CoC2N2S2, sheet, +3% uniaxial strain in its plane, at right angles to a shortest lattice vector | MACE-MPA-0 (machine-learned potential) (remark: without LO-TO splitting) | maximum zone-center phonon frequency (no LO-TO splitting): 2068 cm⁻¹
ScTaO4 in Cmmm | MACE-MPA-0 (machine-learned potential) (remark: without LO-TO splitting) | maximum zone-center phonon frequency (no LO-TO splitting): 774 cm⁻¹
cubic BAs in F-43m, +2.25% shear strain between [001] and [110] | PET-OMat-S (machine-learned potential) (remark: without LO-TO splitting) | maximum zone-center phonon frequency (no LO-TO splitting): 695 cm⁻¹; vs lab value: unstrained BAs (zinc blende, F-43m): highest zone-centre phonon 698 cm⁻¹ (single crystal, 294 K, Raman spectroscopy)
Ca2ZnO2Cl2 in I4/mmm, 10 GPa | PBEsol (remark: without LO-TO splitting) | maximum zone-center phonon frequency (no LO-TO splitting): 686 cm⁻¹
LaYAl2O6 in P4/mmm | MACE-MPA-0 (machine-learned potential) (remark: without LO-TO splitting) | maximum zone-center phonon frequency (no LO-TO splitting): 739 cm⁻¹
SnP in I4mm, ε_biax = -2% in the (001) plane | PET-MAD-S 1.6 (machine-learned potential) (remark: without LO-TO splitting) | maximum zone-center phonon frequency (no LO-TO splitting): 284 cm⁻¹
Na2ZnHfO4 in C2/m | SevenNet-l3i5+D3(BJ) (machine-learned potential) (remark: without LO-TO splitting) | maximum zone-center phonon frequency (no LO-TO splitting): 602 cm⁻¹
Li6O2ClBr in P4/mmm | MACE-MPA-0 (machine-learned potential) (remark: without LO-TO splitting) | maximum zone-center phonon frequency (no LO-TO splitting): 533 cm⁻¹